Computed values

Task: estimate the SevenNet-l3i5 (machine-learned potential) result for Fe2Ni3Pt in #123.
Answer: bulk modulus B 238 GPa

Task: estimate the DFT (LDA) result for CaLaRh2 in #123.
Answer: volume 20.2 A^3/atom

Task: estimate the DFT-HSE06 result for full-Heusler TiRu2Ge.
Answer: calculated minimum direct energy gap 0.930 eV

Task: estimate the PBEsol+SOC result for Cr2Pt3 in #139 (remark: doubtful).
Answer: magnetic moment per atom 0.14 μ_B/atom

Q: What does HISS+SOC give for tetradymite (Te2Bi2S) in #166?
A: The calculated VBM–CBM gap is 0.18 eV.
In experiments on Te2Bi2S (R-3m), the band gap is 0.22 eV (polycrystal, from the Seebeck coefficient against temperature).

Task: estimate the DFT-HSE06 result for MgHg2ZnTe4 in #160.
Answer: volume 33.3 A^3/atom

Task: estimate the OFR2 result for TaNbAsP in #7.
Answer: E_f -0.83 eV/atom

Task: estimate the DFT-r2SCAN result for Cd2Hg4STe5 in P3m1 (+0.5% uniaxial strain along [1-100]).
Answer: calculated VBM–CBM gap 0.00 eV

Q: What does DFT (LDA) give for NbMoSi4C6 in #25 (remark: doubtful: it includes the strain energy of another functional's geometry)?
A: The E_f is 0.04 eV/atom.

Task: estimate the PET-OMAD-S (machine-learned potential) result for cesium tin bromide (CsSnBr3) in #167.
Answer: E_f -1.34 eV/atom

Q: What does rVV10 give for NbSnS2Se2 in P-6m2 (remark: without LO-TO splitting)?
A: The highest-frequency Γ mode without LO–TO splitting is 345 cm-1.

Task: estimate the DFT-r2SCAN result for InGa4As2Sb3 in #44 ((001) in-plane biaxial strain of +2%, no out-of-plane cell relaxation).
Answer: mean nearest-neighbour distance 2.579 Å, shortest As–neighbor distance in the first coordination shell 2.488 Å and d_max from As to its first coordination shell 2.692 Å

Task: estimate the DFT-HSE06 result for Ag8Al in #139 (ε_biax = -3% in the (110) plane).
Answer: N(E) within ~0.2 eV of EF 0.239 states/eV per atom and average in-plane stress (tensile positive) -3.035 GPa

Q: What does DFT-r2SCAN give for In3AlPAs3 in #160 (-1.5% [1-100] uniaxial strain)?
A: The volume is 26.1 A^3/atom.

Q: What does DFT-PBEsol give for ZrPtGe in #189?
A: The N(E) within ~0.2 eV of EF is 0.412 states/eV per atom, the VRH shear modulus G is 55.02 GPa, the Hill-averaged Young's modulus is 150.1 GPa, the elastic stiffness coefficient c11 is 234.1 GPa, the elastic stiffness coefficient c12 is 174.8 GPa and the elastic stiffness coefficient c13 is 144.7 GPa.

Task: estimate the N12 result for In4GaAs3Sb2 in #160 (at 3 GPa).
Answer: minimum optical phonon frequency ω_min at the Γ point (imaginary modes negative) 24.88 cm-1